At the GGA-PBEsol level, the (1 1 0) face of IrCr₅ (#123) (8.0 Å slab) (remark: doubtful) shows a net spin moment of 0.26 Bohr magnetons per atom.
At the SevenNet-l3i5 (machine-learned potential) level, the (0 0 1) face of Bi₂SSe₂ (#62) (17.3 Å slab) shows a specific surface energy of 0.16 J m-2.
According to r²SCAN, Sb₄O₅Br₂ (#14) has a unit-cell edge length a of 6.730 Å, a cell length b of 5.201 Å, a c-axis lattice parameter of 13.47 Å and an angle between the a and c axes of the conventional cell of 98.58 degrees. Experimentally, it has a = 6.607, b = 5.143, c = 13.47 Å (single crystal, 293 K, single-crystal X-ray diffraction, on the paper's own axes).
At the vdW-DF2 level, an Al_{Sn} center (site 3 of 3) in Sn₃TiS₄Se₄ (#6) (1 out of 6) (remark: doubtful: it includes the strain energy of another functional's geometry) shows a ΔE_sub of -1.23 eV.
According to AM05, a (110) surface slab of Ag₅Ba₃ (about 9 Å thick, with strontium in place of the outermost barium) has a density of states within about 0.2 eV of the Fermi energy of 0.486 states/eV per atom.
According to HSE, an Y_{Pb} center (6-fold site) in minium (lead tetroxide) (1 out of 12) has a calculated max. energy gap near EF of 2.071 eV and a calculated highest occupied to lowest unoccupied eigenvalue gap of 0.000 eV. Experiment gives undoped Pb3O4 (red lead, P42/mbc) a band gap of 2.25 eV.
According to GGA-PBEsol, a V_{Hf}[0] center (site 1 of 6) in TiHf₆C₅N₂ (#8) (supercell size: 42 atoms) (remark: doubtful: the average over energy may be far from the value at the Fermi level itself, and can even change the other way) has a density of states within about 0.4 eV of the Fermi energy of 0.175 states/eV per atom.
According to r²SCAN, Sn₆GaBa₂ (#225) has a calculated energy band gap of 0.00 eV.
At the GGA-PBEsol level, the (11-20) face of AlFeMnMoV (#160) (6.1 Å slab) shows a calculated energy band gap of 0.00 eV.
At the GGA-PBEsol level, MgCaSrAsSb (#36) (remark: without LO-TO splitting) shows a highest Γ-point phonon frequency of 270 cm⁻¹.
According to r²SCAN, a V_{Al}[0] center in Al₄Ni₂CoRu (#123) (supercell size: 32 atoms) has an average nearest-neighbor outward relaxation at the defect site of -0.019 Å and a maximum host-atom displacement of 0.049 Å.
At the r2SCAN+D3(BJ) level, SnZrS₂Te₂ (#164) shows a unit-cell edge length a of 3.863 Å and a c-axis lattice parameter of 12.83 Å.
According to HISS, the (1 0 0) face of CuAg₂SbSe₄ (#121) (14.3 Å slab) has a calculated energy band gap of 0.00 eV.
According to B3LYP, AlGa₂N₂P (#44) has a calculated max. energy gap near EF of 1.533 eV and a calculated highest occupied to lowest unoccupied eigenvalue gap of 1.533 eV.
At the r²SCAN level, a V_{Zn}[0] center (9-fold site) in Sn₂Zn₃Ni₂ (#194) (supercell size: 42 atoms) shows a density of states within about 0.4 eV of the Fermi energy of 0.310 states/eV per atom.
According to HSE, a Ta_{Pd} center in Cu3Au-type Cu₃Pd (1 out of 8) (remark: doubtful: it includes the strain energy of another functional's geometry) has a ΔE_sub of 2.12 eV.